Simulation summary

Crystal & Symmetry & System & Method & Remark & Result & measured \\
\hline
CdCl2 & R-3m & biaxial ε_∥ = -1.5%, (0001) plane & rev-vdW-DF2 & - & volume 24 A^3/atom & unstrained CdCl2 (R-3m): volume 24.94 Å³/atom (diffraction) \\
cubic NbC & - & in the NbN lattice & r²SCAN & - & density of states within about 0.2 eV of the Fermi energy 0.334 states/eV per atom; Fermi-surface average of v_F 8.770 10⁵ m/s; polycrystalline shear modulus in the Voigt-Reuss-Hill approximation 238.0 GPa; Young's modulus E in the Hill approximation 590.4 GPa; single-crystal elastic constant C11 825.8 GPa; single-crystal elastic constant C12 155.1 GPa & unstrained NbC (B1, Fm-3m): shear modulus 188 GPa (300 K); unstrained NbC (Fm-3m): Young's modulus 580 GPa; unstrained NbC (rock salt, Fm-3m): C11 620 GPa (single crystal), C12 200 GPa (single crystal) \\
Au2PdIn & P4/mmm & -1% biaxial strain in the (001) plane & PW91 & - & density of states within about 0.2 eV of the Fermi energy 0.416 states/eV per atom; Fermi-surface average of v_F 7.201 10⁵ m/s & - \\
Mg3ZnO4 & P4/mmm & - & GGA-PBE & - & calculated E_g 2.9 eV & - \\
SiGe7 & P-43m & +1.6% biaxial strain in the (111) plane & PET-OMAD-S (machine-learned potential) & without LO-TO splitting & highest phonon wavenumber at q = 0 (without LO–TO splitting) 366 cm^-1 & - \\
Pd2Ni2SiGe3 & Pm & biaxial ε_∥ = +3%, (001) plane & PW91 & - & volume 15 A^3/atom & - \\
Bi2SeTe2 & - & sheet & GGA-PBEsol & - & ⟨d_NN⟩ 3.037 angstrom; separation of the outermost nuclei along the surface normal 7.204 angstrom; unit-cell parameter a 4.263 angstrom; mean distance between the bismuth site and the 6 closest atoms 3.050 angstrom & - \\
AlTaS4 & Cmmm & +1% [100] uniaxial strain & MACE-MPA-0 (machine-learned potential) & - & volume 21 A^3/atom & - \\
MoReS4 & P-6m2 & - & rev-vdW-DF2 & - & density of states within about 0.2 eV of the Fermi energy 0.591 states/eV per atom; spin polarisation of the electronic states near the Fermi level 8.93 %; maximum spin magnetic moment on a single atom 0.239 Bohr magnetons & - \\
Ag5NiSn2 & Pmm2 & +0.8% [001] uniaxial strain & PW91 & - & calculated E_g 0.0 eV & - \\
Ga2AlP3 & I-4m2 & in the Ga2AlAs3 lattice & HSE06@PBE & - & calculated E_g^dir 1.689 eV & - \\
MnCr2O4 & F-43m & biaxial ε_∥ = +2%, (001) plane & r²SCAN & - & net magnetic moment μ 0.9 Bohr magnetons per atom & unstrained MnCr2O4 (spinel, Fd-3m): saturation moment per atom 0.171 μB (4 K) \\